{"formula": "CoV", "sg": "Pm-3m, cubic", "case": "[110] axis strained uniaxially by -1%", "xc": "OFR2", "net magnetization [μB/atom]": 0.97}
{"formula": "Ba3SrTa2O9", "sg": "P63/m, hexagonal", "xc": "HSE", "a-axis length [Å]": 6.076, "lattice parameter c [Å]": 15.54, "volumetric mass density [g/cm^3]": 6.720, "mean nearest-neighbour (NN) spacing [Å]": 2.138, "distance from tantalum to the closest atom in its first coordination shell [Å]": 1.893, "d_max from Ta to its first coordination shell [Å]": 2.134, "expt.": "a = 6.078, c = 15.336 Å (diffraction)"}